Calculated properties

crystal	space group	case	measured	theory	remark	result
clinoenstatite-type MgGeO3(001) surface	-	film 5.1 angstroms in thickness	-	PBE	-	surface energy 1.0 J/m²
BCT-ZnO(100) surface	-	film 11.2 angstroms in thickness	-	PBE	-	mean distance to the nearest neighbour 1.931 Å; distance between the film's outermost nuclei 9.021 Å; shortest distance between two atoms 1.871 Å
CuPt-ordered InAlP2	R3m	(11-20) surface, 8.1 Å film	Al0.5In0.5P (alloy, F-43m): smallest direct gap = 2.69 eV (film, 5 K)	HSE06@PBE	-	calculated smallest direct gap 2.427 eV
Si5GeN8	No. 6	neutral nitrogen vacancy (V(N)) (site 7 of 8), 42-atom simulation cell, with respect to the elemental phases	-	LDA	doubtful: it includes the strain energy of another functional's geometry	formation energy 6.3 eV
MgZn4Te5(11-20) surface	No. 160	film 8.7 angstroms in thickness	-	WC	-	ionization energy 5.4 eV
cubic BAs(110) surface	No. 216	film 11.8 angstroms in thickness	-	revPBE	doubtful: it includes the strain energy of another functional's geometry	surface energy 1.3 J/m²
ThOs2Si2(100) surface	No. 139	film 8.4 angstroms in thickness	-	PBEsol	-	density of states within about 0.2 eV of the Fermi level 0.739 states/eV per atom
FeCoB2	-	(010) slab, about 8 Å thick, orientation given in the ordered crystal's axes, with nickel in place of the outermost iron	-	PBEsol	-	magnetic moment 0.1 μB per atom
TiSi	No. 65	-	-	LDA	-	density of states within about 0.4 eV of the Fermi level 0.626 states/eV per atom
Mg2SSe	No. 160	neutral magnesium vacancy (V(Mg)) (next to 3 S and 1 Se), 32-atom simulation cell, with respect to the elemental phases	-	MACE-MPA-0 (machine-learned potential)	-	formation energy 4.8 eV
TaNbC2(110) surface	No. 123	film 4.4 angstroms in thickness	-	r2SCAN	doubtful: it includes the strain energy of another functional's geometry	surface energy 1.7 J/m²
quadruple perovskite SrCu3Sn4O12	-	-	-	PBE+U	-	largest spin moment on one atom 0.671 μB
Ge2BiSb3Te8	No. 8	-	-	rev-vdW-DF2	-	mean spacing of the layers 13.77 Å
RuPd2NiSi8	No. 8	-	-	PBEsol	-	mean distance from Pd to its 8 nearest neighbours 2.481 Å
MnP-type PdGe	Pnma	-	a = 5.8, b = 3.5 Å (powder, X-ray diffraction, on the paper's own axes)	r2SCAN	-	lattice constant a 5.739 Å; lattice constant b 3.588 Å; lattice constant c 6.271 Å
Sc2ZnAl	Fm-3m	-	-	PBEsol	-	formation energy -0.4 eV per atom
SnSi2	No. 141	-	-	PBE0	-	calculated band gap 1.3 eV
Ni	-	(0001) slab, ~12 Å thick, outermost Ni replaced by Co	-	r2SCAN	-	work function 5.2 eV
YCdInO4	No. 160	neutral indium vacancy (V(In)), 28-atom simulation cell, with respect to the elemental phases	-	r2SCAN+D3(BJ)	-	formation energy 8.6 eV
CdZn2Se3	No. 186	-	-	Stillinger-Weber (force field)	-	volume 24 Å³ per atom
VCrMo2N4(11-20) surface	No. 164	film 5.6 angstroms in thickness	-	PBE	doubtful	mean distance to the nearest neighbour 1.964 Å; distance between the film's outermost nuclei 4.180 Å; shortest distance between two atoms 1.855 Å
Bi2OS2	No. 129	two-dimensional crystal, 1-layer slab	-	LDA	-	ionization energy 5.3 eV
ilmenite CdSnO3(0001) surface	No. 148	film 15.0 angstroms in thickness	-	PBEsol	-	surface energy 0.6 J/m²
Ga10AlInP10As2	No. 1	neutral phosphorus vacancy (V(P)) (site 6 of 10), 24-atom simulation cell, with respect to the elemental phases	-	revPBE	doubtful: it includes the strain energy of another functional's geometry	formation energy 1.3 eV